crystal  symmetry  system  method  remark  top zone-centre optical mode [1/cm]  experiment
Ba4Au4BiSb3  #215  -  r2SCAN  without LO-TO splitting  122  -
ZrTa3Si4Te4  I4mm  -  HSE06+D3(BJ)  without LO-TO splitting  464  -
CaLaNi2As2  #164  -  PBEsol  without LO-TO splitting  261  -
layered perovskite Rb2MgF4  -  +3% strain applied along the [100] axis  HSE06  without LO-TO splitting  431  -
Ga2Te3 (digallium tritelluride)  #109  (001) in-plane biaxial strain of +1.5%, no out-of-plane cell relaxation  PBEsol  without LO-TO splitting  248  -
MgCuAl  #74  -  EAM (force field)  without LO-TO splitting  361  -
MnIr2  #65  -  MACE-MPA-0 (machine-learned potential)  without LO-TO splitting  219  -
SrTiPt2Sn  #119  -  PET-MAD-S 1.6 (machine-learned potential)  without LO-TO splitting  221  -
ThOHF  #166  -  HSE06+D3(BJ)  without LO-TO splitting  1482  -
BeZn2S3  #44  at 6 GPa  PBEsol  without LO-TO splitting  597  -
M'-yttrium tantalate  -  applied [010]–[100] shear of +1.5%  r2SCAN  without LO-TO splitting  816  unstrained YTaO4 (M' (modified monoclinic), P2/c): highest zone-centre phonon = 818 cm⁻¹ (powder, Raman-active modes only, Raman spectroscopy)
Rb3TeF  #221  +2% biaxial strain parallel to (001)  PBEsol  without LO-TO splitting  201  -
Ag4RhCu  #97  keeping the Mg4RhCu lattice  r2SCAN  without LO-TO splitting  201  -
CoPt2Ni  #10  +2.4% biaxial strain parallel to (001)  PBEsol  without LO-TO splitting  240  -
Hg2Zn2Se3Te  #8  -  r2SCAN  without LO-TO splitting  210  -
GeO2 (germanium oxide)  #87  -  PBEsol  without LO-TO splitting  799  GeO2 (rutile-type, P42/mnm): highest zone-centre phonon = 873 cm⁻¹ (300 K, micro-Raman spectroscopy)
In4GaP4As  #119  at 0.5 GPa  PBEsol  without LO-TO splitting  337  -
D03 Cu3Al  -  -1% strain applied along the [001] axis  PET-OMAD-S (machine-learned potential)  without LO-TO splitting  291  -
ordered Cs0.5Rb0.5Br  #166  at 3 GPa  SG4  without LO-TO splitting  110  -
CaCu2SiS4  #121  keeping the SrCu2SiS4 lattice  r2SCAN  without LO-TO splitting  507  -
Y2Zr2GeSi  P4mm  -  PBEsol  without LO-TO splitting  270  -
Ge5SSeTe3  Cm  -  LDA  without LO-TO splitting  239  -
ZrMnAu4  #12  -  r2SCAN  without LO-TO splitting  198  -
ordered Al0.25In0.75Te  #221  -  HSE06  without LO-TO splitting  125  -
NbRuSi  #187  +2% biaxial strain parallel to (10-10)  HSE06  without LO-TO splitting  376  -
Sc4N2O3  C2/m  -  r2SCAN  without LO-TO splitting  774  -
In2GaAsP2  #119  -  PBEsol  without LO-TO splitting  327  -
SrAg2S2  #139  -  SevenNet-0 (machine-learned potential)  without LO-TO splitting  257  -
Rb2HgSiSe4  #121  keeping the K2HgSiSe4 lattice  HSE06  without LO-TO splitting  415  -
CsLi2RhCl6  R-3  at 6 GPa  PBEsol  without LO-TO splitting  396  -
CaZn2PI3  Pm  -  PBEsol  without LO-TO splitting  378  -
Ba2SrLa3Ca6  #107  -1.5% biaxial strain parallel to (110)  PBEsol  without LO-TO splitting  155  -